Simulation summary

NaBiS2 (space group Fdd2) by DFT-PBE => calculated energy gap 1.25 eV; vs expt.: NaBiS2 (alloy, Fm-3m): band gap = 1.4 eV (nanostructure, optical absorption)
GeO2 (space group P43212), (001) surface, 7.3 Å film by HSE06@PBE => calculated energy gap 3.72 eV; vs expt.: bulk GeO2 (amorphous): optical gap = 5.63 eV
white tin (elemental tin), (001) surface plane, film thickness 4.0 Å by DFT-PBEsol => calculated energy gap 0.00 eV; vs expt.: bulk Sn (I41/amd): band gap = 0 eV (a metal, no gap)
monoclinic AlGaS3 (space group C2/m, monoclinic), (001) surface plane, film thickness 6.8 Å by HSE06@PBE => calculated energy gap 3.09 eV
rhombohedral BiSbSe3 (space group R3m, rhombohedral), 2D slab, 1 ML by HSEsol => calculated energy gap 1.11 eV
TlSe-type thallium indium sulfide, (100) surface plane, film thickness 3.9 Å by DFT (r2SCAN) => calculated energy gap 1.80 eV; vs expt.: bulk TlInS2 (monoclinic layered, C2/c): band gap = 2.23 eV (300 K, optical measurements)
beta-HgS (space group F-43m), (110) surface, 6.2 Å film by hybrid DFT (HSE06) => calculated energy gap 1.76 eV; vs expt.: HgS (F-43m): optical gap = 0.54 eV (film, absorption edge from transmission and reflection)
trigonal lithium metaniobate, (11-20) surface plane, film thickness 7.8 Å by HSE06@PBE => calculated energy gap 4.92 eV; vs expt.: bulk LiNbO3 (R3c): band gap = 4.0 eV (approximate value)
Cu5Au, (001) thin film, approx. thickness: 13 Å, orientation: {111} (parent cubic basis), substitution: Ni for outermost Cu by DFT (r2SCAN) => calculated energy gap 0.00 eV
CrSiTe3 (space group R-3), sheet, 1 layer by DFT-PBE => calculated energy gap 0.58 eV; vs expt.: bulk CrSiTe3 (layered rhombohedral R-3): band gap = 0.4 eV (single crystal, 300 K, UV-visible absorption)
rhombohedral ZnSiN2 (zinc silicon nitride) (space group R3m, rhombohedral) by GLLB-SC => calculated energy gap 2.01 eV
scheelite-type lead molybdenum oxide by HSE06@PBE => calculated energy gap 3.81 eV
SnSi2 (space group Imm2), (010) surface, 6.2 Å film, hydrogen-capped by HSE06@PBE => calculated energy gap 1.71 eV
InN (indium mononitride), (10-10) surface plane, film thickness 12.3 Å by DFT (r2SCAN) => calculated energy gap 0.35 eV; vs expt.: bulk InN (wurtzite, P63mc): band gap = 0.7 eV (298 K, approximate)
monoclinic ZnBeSTe (space group Cm, monoclinic) by DFT-PBEsol => calculated energy gap 1.63 eV
monoclinic Ge4S5Se3 (space group Cm, monoclinic) by HSEsol => calculated energy gap 0.00 eV